DFT results

Calculations on CsNa2BO3 in Pmmn, orthorhombic with PBE yield an average volume per atom of 15.0 Å³/atom. When it is measured, the volume is 14.52 Å³/atom (diffraction).
Calculations on the InGa2As3 (1 0 0) surface in Imm2, orthorhombic (6.1 Å film) with revPBE+D3(BJ) yield an IP of 4.82 eV.
With PBEsol, we obtain for calcite-type chromium(III) borate a unit-cell edge length a of 4.572 angstrom and a unit-cell parameter c of 14.16 angstrom. Experiment gives it a = 4.573, c = 14.23 Å (diffraction).
With r2SCAN, we obtain for the Nb2Mo3 (1 1 0) surface in C2/m, monoclinic (12.7 Å film) a density of states within about 0.2 eV of the Fermi energy of 0.739 states/eV per atom.